First-principles data

formula, space group, case, observed, functional, remark, result
MgCdS2, P3m1, "(11-20) surface, 6.1 Å film", -, HSE06@PBE, -, E_vac − E_CBM 3.36 eV
demicheleite-(Cl) (BiSCl), Pnma, -, "formation enthalpy -208 kJ/mol (give or take 0.023, at 298 K, from decomposition pressures)", PBE+D3(BJ), -, enthalpy of formation -0.79 eV/atom
ordered In0.5Al0.5As0.5Sb0.5 (11-20) surface, R3m, 6.6 Å thick film, -, PBE, -, mean nearest-neighbour distance 2.569 Å; slab thickness between the outermost nuclei 4.932 Å; shortest interatomic distance 2.442 Å
CoIr, P4/nmm, -, -, SevenNet-l3i5 (machine-learned potential), -, Hill-averaged shear modulus GH 106.9 GPa; polycrystalline Young's modulus (Hill) 274.6 GPa; stiffness matrix element C11 357.8 GPa; stiffness matrix element C12 106.9 GPa; stiffness matrix element C13 185.2 GPa; stiffness matrix element C33 246.2 GPa
SnBiSbTe4, R3m, -, -, HSE03, -, calculated minimum vertical band gap 0.392 eV
ordered Sn0.5Ge0.5S2, P3m1, "neutral Sn-on-Ge antisite, 24-atom cell, μi = μi(pure element)", -, LDA, doubtful: it includes the strain energy of another functional's geometry, defect formation enthalpy ΔHf -0.56 eV
ordered YHfZr0.5Ti1.5, Fmm2, -, -, PET-OMat-S (machine-learned potential), -, volume 22.9 Å³ per atom
GaAlSb2, P-4m2, -, -, WC, -, calculated VBM–CBM gap 0.38 eV
PtZnSn2, P-3m1, -, -, PET-OMAD-S (machine-learned potential), -, Hill-averaged shear modulus GH 22.54 GPa; polycrystalline Young's modulus (Hill) 61.80 GPa; stiffness matrix element C11 97.55 GPa; stiffness matrix element C12 72.03 GPa; stiffness matrix element C13 55.72 GPa; stiffness matrix element C33 164.3 GPa
FeCoMn2 (110) surface, F-43m, 4.0 Å thick film, -, MACE-MPA-0 (machine-learned potential), -, surface formation energy 2.17 J m⁻²
lanthanum yttrium oxide, P-3m1, "Ba substitutional on La, 1 in every 6 substituted", -, vdW-DF-cx, -, M_tot per cell 1 Bohr magnetons; max. atomic spin moment ms 0.154 Bohr magnetons
CaAsTe3, R-3, "2D form, 1 ML", -, r2SCAN+D4, -, IP 5.93 eV
Si2CGe, R3m, "Al substitutional on Si (3-fold site), 1 in every 14 substituted", -, revPBE, doubtful: it includes the strain energy of another functional's geometry, substitution energy E_sub -1.74 eV
willemite-II silicon nitride, I-43d, "C substitutional on N, 1 in every 16 substituted", -, HSE06, -, calculated occupied-unoccupied gap 2.432 eV; max. atomic spin moment ms 0.380 Bohr magnetons
ordered CsCl0.5I0.5, R-3m, -, -, SCAN, doubtful: it includes the strain energy of another functional's geometry, enthalpy of formation -2.02 eV/atom
orthorhombic tin(II) selenide, Pnma, "2D form, layer count 2", "SnSe (orthorhombic (GeS-type, Pnma)): electron affinity 4.03 eV ((100) face, photoemission plus optical absorption)", PBE0@PBE, -, E_vac − E_CBM 2.98 eV
cadmium(II) oxide, -, "(110) slab, about 9 Å thick, with nickel in place of the outermost cadmium", -, r2SCAN, -, max. atomic spin moment ms 1.546 Bohr magnetons
NbVN2, P-6m2, "(11-20) surface, 4.3 Å film", -, PBEsol, -, electron work function 3.96 eV
ZrWC2, P-6m2, -, -, WC, doubtful: it includes the strain energy of another functional's geometry, enthalpy of formation -0.48 eV/atom
FeSbS (010) surface, P21/c, 8.8 Å thick film, -, PBE, doubtful: it includes the strain energy of another functional's geometry, surface formation energy 0.88 J m⁻²
R8 germanium, R-3, "neutral C at an interstitial site, 32-atom simulation cell", -, PBE, -, density of states within about 0.4 eV of the Fermi energy 0.199 states/eV per atom
MgZnO2, R3m, "(11-20) surface, 6.5 Å film", -, PBE, -, E_vac − E_CBM 3.56 eV
ordered GaAl0.5In0.5O3, Cm, -, -, MACE-MPA-0 (machine-learned potential), -, bulk modulus B 141 GPa
rock-salt indium(III) nitride (001) surface, -, 4.7 Å thick film, -, LDA, doubtful: it includes the strain energy of another functional's geometry, surface formation energy 1.09 J m⁻²